DFT results

SrMnGe (P4/nmm) by EV93 => density of states within about 0.2 eV of the Fermi level 0.611 states/eV per atom, spin polarisation near the Fermi level -34.29 %, largest spin moment on one atom 2.454 μB [experimental value: ordered moment = 3.29 μB (for Mn, at a low temperature, by neutron diffraction)]
Rh4CoNi5 (C2/m), (100) surface, 19.1 Å film by DFT (r2SCAN) => work function 4.49 eV
ZrSnS2Te2 (Pm), freestanding sheet, 3 ML by HSE06+D3(BJ) => density of states within about 0.2 eV of the Fermi level 0.202 states/eV per atom
ZrRhSn intermetallic (P-62c), substitutional Pb impurity at the Sn site, site fraction 1/12 by DFT (r2SCAN) => density of states within about 0.4 eV of the Fermi level 0.360 states/eV per atom
HfNi2As2 (P-3m1), (11-20) surface, 3.9 Å film by MS1 => density of states within about 0.2 eV of the Fermi level 0.543 states/eV per atom
CsCl-type IrAl by rSCAN => density of states within about 0.4 eV of the Fermi level 0.340 states/eV per atom
Ag3AsS4 (Pmn21), substitutional Ir impurity at the As site, site fraction 1/4 by DFT-PBEsol => calculated gap between filled and empty levels 0.137 eV
magnesium mercury sulfide (MgHgS2) (R-3m), neutral Mg-site vacancy, supercell size: 28 atoms by DFT (r2SCAN) => mean outward shift of the defect site's first shell of neighbours 0.037 Å, largest shift of a host atom 0.090 Å
Cd4SSe3 (Amm2) by B1WC => calculated band gap 1.49 eV
Ag4ZnIn2 intermetallic (C2/m) by r2SCAN+SOC => density of states within about 0.2 eV of the Fermi level 0.290 states/eV per atom
RhPtPd2Ga2 intermetallic (Pmc21) by r2SCAN+SOC => density of states within about 0.4 eV of the Fermi level 0.457 states/eV per atom
Sc4IrCu2In (R-3m), neutral In vacancy, 32-atom cell, from the pure elements by DFT-PBEsol => defect formation energy 1.82 eV